Calculated properties

Crystal	Symmetry	System	observed	Functional	Remark	Result
FePd$_3$	Pmmn, no. 59	spins up-down-up-down	FePd3 (Cu3Au type, Pm-3m): ordered moment 2.73 μB (for Fe, 300 K, neutron diffraction and magnetization)	DFT (PBEsol)	-	largest atomic spin magnetic moment 3.215 μB; total energy with respect to the ferromagnetically initialised state 158.7 meV per Fe atom; D(E) averaged from about 0.4 eV below to about 0.4 eV above E$_F$ 1.077 states/eV per atom
AgCu$_4$NiSn$_2$	Pm, no. 6	+2% biaxial strain in the (010) plane	-	DFT (PBEsol)	-	calculated bandgap energy 0.0 eV
AsSb	C2/m, no. 12	-	-	MACE-MPA-0 (machine-learned potential)	doubtful: it includes the strain energy of another functional's geometry	E$_{form}$ 0.0 eV per atom
Cs$_2$InH$_5$	P4/mmm, no. 123	+2% uniaxial strain along [110]	-	HSE06 hybrid DFT	-	lattice constant a 6.603 Å; c lattice constant 4.123 Å; crystal density 3.564 g/cm3; nearest-neighbor distance averaged over all atoms 2.239 Å; shortest In–neighbor distance in the first coordination shell 1.920 Å; d$_{max}$ from In to its first coordination shell 2.061 Å
MnNi$_5$Ga$_4$	P4/mmm, no. 123	at 5 GPa	-	LAK	-	net spin moment 0.5 Bohr magnetons per atom
RuPd2Au6	Immm	-	-	r2SCAN meta-GGA	doubtful	net spin moment 0.3 Bohr magnetons per atom
CB4Cl6O	R3m	at 1 GPa	-	DFT-LDA	-	electron effective mass 3.06 m_0
Cr$_4$GeC$_2$As	P$\bar{6}$m2, no. 187	-	-	r2SCAN meta-GGA	-	net spin moment 1.1 Bohr magnetons per atom
Nb$_2$MnAu$_9$	P4/mmm, no. 123	-	-	r2SCAN meta-GGA	-	D(E) averaged from about 0.4 eV below to about 0.4 eV above E$_F$ 0.674 states/eV per atom; spin polarization near E$_F$ -4.69 %; largest atomic spin magnetic moment 4.564 μB
ordered Mg$_{0.2}$Cd$_{0.4}$Hg$_{0.4}$S	R3m, no. 160	-	-	DFT (PBEsol)	-	atomic volume 25 Å3/atom
W2SO5	P4mm	-	-	TM	doubtful: it relaxed to a cell whose proportions differ from the given one's by over 8%	calculated lowest direct bandgap 0.636 eV
TiCo$_8$	I4/mmm, no. 139	-	-	DFT (PBEsol)	-	net spin moment 1.1 Bohr magnetons per atom
YZrSbO6	P312	-	-	HSE06 hybrid DFT	-	atomic volume 13 Å3/atom
cubic BaMoO$_3$	-	-	-	r2SCAN+rVV10	-	D(E) averaged from about 0.2 eV below to about 0.2 eV above E$_F$ 0.377 states/eV per atom
Y$_4$AuCd	P4/mmm, no. 123	-	-	r2SCAN meta-GGA	-	lowest optical phonon frequency at Γ (imaginary shown as negative) 50.08 cm⁻¹
C$_{18}$H$_{10}$S$_4$	P$\bar{1}$, no. 2	-	-	HISS	-	calculated bandgap energy 1.5 eV
V2Au	C2/m	+1% biaxial strain in the (100) plane	-	HISS	-	atomic volume 15 Å3/atom
Ca$_3$Co$_2$O$_6$	R$\bar{3}$c, no. 167	-	-	r2SCAN meta-GGA	-	E$_{form}$ -2.4 eV per atom
Pd$_8$Sn$_2$Bi	C2/m, no. 12	-	-	HSE06 hybrid DFT	-	atomic volume 17 Å3/atom
MoPt$_3$Si$_5$	P3m1, no. 156	-	-	RPA@r2SCAN	-	E$_{form}$ -0.2 eV per atom
ZrMo$_2$O$_8$	C2/m, no. 12	-1.6% uniaxial strain along [001]	unstrained ZrMo2O8 (C2/c): volume 13.00 Å³/atom (diffraction)	rev-vdW-DF2	-	atomic volume 15 Å3/atom
Ca$_3$V$_2$O$_7$	I4/mmm, no. 139	on the lattice of Sr3V2O7	-	DFT (PBEsol)	-	net spin moment 0.0 Bohr magnetons per atom
CdS	Cmcm, no. 63	-	CdS (P63mc): cohesive energy 131.6 kcal/mol	AFQMC	-	crystal binding energy relative to isolated atoms 2.640 eV per atom
V$_5$Ru$_2$Fe	I4/mmm, no. 139	-	-	MACE-MPA-0 (machine-learned potential)	-	E$_{form}$ -0.3 eV per atom